Computed values

[r2SCAN meta-GGA] K3Li5S4 (space group P-43m) (remark: doubtful: it includes the strain energy of another functional's geometry): formation energy = -1.2 eV per atom
[r2SCAN meta-GGA] C2TiV (space group P4/mmm): formation energy = -0.8 eV per atom
[DFT (PBE)] GaN2Sc (space group P-4m2): formation energy = -1.0 eV per atom
[PET-OMAD-S (machine-learned potential)] LiMgAgSn (space group F-43m): formation energy = -0.3 eV per atom
[r2SCAN meta-GGA] AsInNV (space group R3m) (remark: doubtful): formation energy = -0.2 eV per atom
[MACE-MPA-0 (machine-learned potential)] CuIr (space group P4/mmm): formation energy = 0.3 eV per atom
[DFT-LDA] L12 Pt3Y: formation energy = -1.0 eV per atom [measured: formation enthalpy -347.6 kJ/mol, or -0.9007 eV/atom (direct synthesis calorimetry)]
[DFT (PBEsol)] MoTaW (space group I4mm): formation energy = -0.1 eV per atom